Formula & Symmetry & Case & Theory & Remark & Formation enthalpy [eV per atom] & experimental value \\
\hline
AgIr & P4/mmm, #123 & 1 + 1 superlattice & DFT-PBE & - & 0.57 & - \\
ordered In0.5Ga0.5BPSb & P3m1, #156 & 2 + 2 superlattice & PET-MAD-S 1.6 (machine-learned potential) & - & -0.03 & - \\
YTaO4 & I-4m2 & - & MACE-MPA-0 (machine-learned potential) & - & -3.37 & YTaO4 (M' monoclinic, P2/c): formation enthalpy -2067 kJ/mol (powder, 298 K, oxide melt solution calorimetry with literature oxide enthalpies) \\
TiMoSe2S2 & P-6m2, #187 & 2 + 2 superlattice & DFT (LDA) & doubtful: it includes the strain energy of another functional's geometry & -1.02 & - \\
Hf2ZrCBN & Pc & 2 + 2 superlattice & PET-OMat-S (machine-learned potential) & - & -1.14 & - \\
V4Ga2PN & P-3m1, #164 & 1 + 1 superlattice & SCAN & doubtful: it includes the strain energy of another functional's geometry & -0.57 & - \\
ordered WS0.5Se1.5 & P-3m1, #164 & - & optB88-vdW & doubtful: it includes the strain energy of another functional's geometry & -0.61 & - \\
vanadium disulfide (VS2) & I-42d, #122 & - & DFT-PBE & - & -0.62 & - \\